Calculated properties

| Compound | Symmetry | Functional | Bulk modulus B [GPa] | experiment |
|---|---|---|---|---|
| paraelectric antimony sulphoiodide | Pnma | r²SCAN+rVV10 | 22 | - |
| rock-salt NaF | Fm-3m | B3LYP | 50 | bulk modulus 48.3 GPa (rock salt, single crystal, 298 K, adiabatic, from single-crystal elastic constants, ultrasonic pulse) |
| FeAl | Pm-3m | r2SCAN meta-GGA | 110 | bulk modulus 138 GPa (298 K, isothermal) |
| CdSb-type zinc monoantimonide | - | DFT (PBE) | 47 | bulk modulus 54.75 GPa (single crystal, 300 K, Hill average of ultrasonic elastic constants) |
| perovskite europium manganite | - | r²SCAN0, Reuss's bound, as under hydrostatic pressure | 166 | bulk modulus 170 GPa (orthorhombic perovskite, 300 K, synchrotron powder XRD in diamond anvil cell) |
| infinite-layer LaNiO2 | - | LAK | 148 | - |
| Ni3Sn4 | C2/m | r2SCAN meta-GGA | 113 | - |
| Bi2Ga4O9 | Pbam | vdW-DF2 | 82 | bulk modulus 102 GPa (synchrotron powder XRD in diamond anvil cell) |